## orthorhombic SiS2 [Ibam]
RPBE results
remark: it relaxed far from the starting structure
ΔEf: -0.70 eV per atom
experiment: formation enthalpy -250 kJ/mol (298 K, thermochemical tables)

## Ba2B10O17 [P-1], structure from r2SCAN relaxation
G₀W₀@r²SCAN results
calculated direct gap Eg^dir: 9.08 eV

## Na2Mg(CO3)2 [R-3]
vdW-DF-cx results
elastic modulus C33: 95.1 GPa
elastic modulus C44: 22.4 GPa
elastic modulus C66: 63.6 GPa

## Eu3S4 [I-43d]
r²SCAN+rVV10 results
ΔEf: -2.25 eV per atom

## Pb2KCl5 [P21/c]
PBEsol results
remark: it relaxed far from the starting structure; the highest of several in any direction
zone-centre longitudinal optic mode frequency: 223 1/cm

## chalcopyrite GaCuSe2 [I-42d]
PBEsol, at 300 K with vibrations, on the crystal relaxed again in that results
V/N: 21.7 A^3/atom
experiment: volume 21.76 Å³/atom (293 K, diffraction)

## LiNO3 [R-3c]
HSE06+D3 results
ΔEf: -1.01 eV per atom
experiment: formation enthalpy -483.1 kJ/mol (298 K)

## scheelite-type BaWO4 [I41/a]
r2SCAN results
calculated direct gap Eg^dir: 5.29 eV

## zinc-blende GaSb [F-43m], on the r2SCAN+rVV10 structure
B3LYP results
calculated bandgap energy: 0.91 eV
experiment: band gap 0.67 eV

## D8₈ Mn5Si3, structure from r2SCAN relaxation
RPA results
remark: from α-Mn
ΔEf: -0.32 eV per atom
experiment: formation enthalpy -231 kJ/mol (298 K)

## Ni13Nd3B2 [P6/mmm]
r²SCAN0 results
lattice constant a: 5.106 Å
lattice parameter c: 10.717 Å
experiment: a = 5.026, c = 10.959 Å (298 K)

## Au2Hf [I4/mmm]
r²SCAN0 results
V/N: 18.2 A^3/atom